{"compound": "monoclinic ZrSnS4 (zirconium tin sulfide)", "space_group": "C2/m, no. 12", "method": "HSE06+D3(BJ)", "computed largest energy gap near the Fermi level [eV]": 1.846, "computed electronic gap between occupied and empty levels [eV]": 1.846}
{"compound": "orthorhombic AgC2N3", "space_group": "Pnma, no. 62", "method": "hybrid DFT (HSE06)", "computed largest energy gap near the Fermi level [eV]": 4.864, "computed electronic gap between occupied and empty levels [eV]": 4.864}
{"compound": "orthorhombic Al3AsInP3", "space_group": "Pmm2, no. 25", "system": "neutral aluminum vacancy (V_Al) (site 3 of 3), 32-atom supercell", "method": "HISS", "remark": "doubtful: the moment doesn't fit the electron count, so bands are partly filled on this k-mesh", "computed largest energy gap near the Fermi level [eV]": 0.917, "computed electronic gap between occupied and empty levels [eV]": 0.000, "total magnetization of the cell [μB]": 2, "maximum atom-resolved spin moment [μB]": 0.464}
{"compound": "monoclinic Sr2ZrTiO6 (strontium zirconium titanium oxide)", "space_group": "C2/m, no. 12", "system": "silver replacing strontium (Ag_Sr), site fraction 1/6", "method": "sX-LDA", "computed largest energy gap near the Fermi level [eV]": 2.330, "computed electronic gap between occupied and empty levels [eV]": 1.186, "total magnetization of the cell [μB]": 1, "maximum atom-resolved spin moment [μB]": 0.250}
{"compound": "cubic La-Au-Bi compound La3Au3Bi4", "space_group": "I-43d, no. 220", "system": "cadmium replacing gold (Cd_Au), site fraction 1/12", "method": "TM", "computed largest energy gap near the Fermi level [eV]": 0.354, "computed electronic gap between occupied and empty levels [eV]": 0.000}
{"compound": "monoclinic H3ILiN", "space_group": "P21, no. 4", "system": "neutral hydrogen vacancy (V_H) (site 1 of 3), 24-atom supercell", "method": "PBE0", "remark": "doubtful", "computed largest energy gap near the Fermi level [eV]": 3.348}
{"compound": "triclinic O14P4SrV2", "space_group": "P-1, no. 2", "system": "antimony replacing phosphorus (Sb_P) (site 1 of 2), site fraction 1/8", "method": "hybrid DFT (HSE06)", "remark": "doubtful", "computed largest energy gap near the Fermi level [eV]": 2.332}
{"compound": "Ga2Al3As2Sb3", "space_group": "R3m", "method": "HISS", "computed largest energy gap near the Fermi level [eV]": 0.762, "computed electronic gap between occupied and empty levels [eV]": 0.762}
{"compound": "wurtz-stannite Cu2MgS4Si", "system": "antimony replacing magnesium (Sb_Mg), site fraction 1/4", "method": "DD-r²SCANH", "computed largest energy gap near the Fermi level [eV]": 1.705, "computed electronic gap between occupied and empty levels [eV]": 1.705, "total magnetization of the cell [μB]": 1, "maximum atom-resolved spin moment [μB]": 0.347, "experiment": "undoped Cu2MgS4Si (Pmn21): optical gap = 3.2 eV (at an unstated temperature, by diffuse reflectance)"}
{"compound": "hexagonal Ge3Mg2O8", "space_group": "P63mc, no. 186", "system": "copper replacing magnesium (Cu_Mg) (4-fold site), site fraction 1/4", "method": "r²SCAN+D3(BJ)-ATM", "computed largest energy gap near the Fermi level [eV]": 2.271, "computed electronic gap between occupied and empty levels [eV]": 0.000}
{"compound": "SrGa2O4", "space_group": "I-42d", "system": "neutral Sr vacancy, 28-atom cell", "method": "r²SCAN+D3(BJ)", "computed largest energy gap near the Fermi level [eV]": 3.291, "computed electronic gap between occupied and empty levels [eV]": 0.000, "experiment": "undoped SrGa2O4 (phase not stated): optical gap = 4.7 eV (optical absorption)"}
{"compound": "Ba2TiO4", "space_group": "P21/c", "system": "Ca substituting for Ba (8-fold site), 1 in 8", "method": "DD-r²SCANH", "computed largest energy gap near the Fermi level [eV]": 6.853, "computed electronic gap between occupied and empty levels [eV]": 6.853}
{"compound": "CaPbTi2O6", "space_group": "Amm2", "system": "neutral Ti vacancy, 30-atom cell", "method": "DFT (LDA)", "remark": "doubtful", "computed largest energy gap near the Fermi level [eV]": 1.147}
{"compound": "wurtzite MgSe", "space_group": "P63mc, no. 186", "system": "hafnium replacing magnesium (Hf_Mg), site fraction 1/24", "method": "DFT (r2SCAN)", "computed largest energy gap near the Fermi level [eV]": 3.251, "computed electronic gap between occupied and empty levels [eV]": 0.026, "experiment": "undoped MgSe (zinc blende, F-43m): band gap = 4.05 eV (300 K)"}
{"compound": "rhombohedral RbCaCl3 (rubidium calcium chloride)", "space_group": "R3c, no. 161", "method": "DD-PBE0", "computed largest energy gap near the Fermi level [eV]": 8.570, "computed electronic gap between occupied and empty levels [eV]": 8.570}
{"compound": "triclinic Cs2MnSnTe4 (cesium manganese tin telluride)", "space_group": "P-1, no. 2", "system": "bismuth replacing manganese (Bi_Mn), site fraction 1/4", "method": "r²SCAN+rVV10", "computed largest energy gap near the Fermi level [eV]": 0.780, "computed electronic gap between occupied and empty levels [eV]": 0.076}
{"compound": "monoclinic Cs2PtP2 (cesium platinum phosphide)", "space_group": "C2/c, no. 15", "system": "carbon replacing phosphorus (C_P), site fraction 1/12", "method": "DFT-PBEsol", "computed largest energy gap near the Fermi level [eV]": 0.230, "computed electronic gap between occupied and empty levels [eV]": 0.100}
{"compound": "orthorhombic perovskite HfO3Sr", "space_group": "Pnma, no. 62", "method": "AM05", "computed largest energy gap near the Fermi level [eV]": 4.106, "computed electronic gap between occupied and empty levels [eV]": 4.106, "experiment": "HfO3Sr (Pnma): band gap = 6.1 eV (film, spectroscopic ellipsometry)"}
{"compound": "Hf2ZrS2Se4", "system": "sheet", "method": "HISS", "computed largest energy gap near the Fermi level [eV]": 1.853, "computed electronic gap between occupied and empty levels [eV]": 1.853}
{"compound": "cubic LiCl (lithium chloride)", "space_group": "F-43m, no. 216", "system": "cadmium replacing lithium (Cd_Li), site fraction 1/27", "method": "hybrid DFT (HSE06)", "computed largest energy gap near the Fermi level [eV]": 4.199, "computed electronic gap between occupied and empty levels [eV]": 1.217, "total magnetization of the cell [μB]": 1, "maximum atom-resolved spin moment [μB]": 0.340, "experiment": "undoped LiCl (rock salt, Fm-3m): band gap = 9.4 eV (mostly low-temperature values)"}
{"compound": "monoclinic CaAl2O4 (calcium aluminum oxide)", "space_group": "P21/m, no. 11", "system": "rhenium replacing aluminum (Re_Al) (site 1 of 2), site fraction 1/8", "method": "DFT (r2SCAN)", "computed largest energy gap near the Fermi level [eV]": 2.621, "computed electronic gap between occupied and empty levels [eV]": 1.163}
{"compound": "rhombohedral LiH3N3C3O3Cl", "space_group": "R3m, no. 160", "system": "neutral hydrogen vacancy (V_H), 28-atom supercell", "method": "vdW-DF2", "computed largest energy gap near the Fermi level [eV]": 2.861, "computed electronic gap between occupied and empty levels [eV]": 0.892}
{"compound": "cubic AgBC4N4", "space_group": "P-43m, no. 215", "system": "chlorine replacing carbon (Cl_C), Cl doping level: 6.25%", "method": "DD-RSH-CAM", "computed largest energy gap near the Fermi level [eV]": 4.425, "computed electronic gap between occupied and empty levels [eV]": 4.425, "total magnetization of the cell [μB]": 1, "maximum atom-resolved spin moment [μB]": 1.171}
{"compound": "Y2O2BrI", "space_group": "P4mm", "system": "Te substituting for Br, 1 in 4", "method": "RS-DDH", "computed largest energy gap near the Fermi level [eV]": 2.813, "computed electronic gap between occupied and empty levels [eV]": 1.535, "total magnetization of the cell [μB]": 1}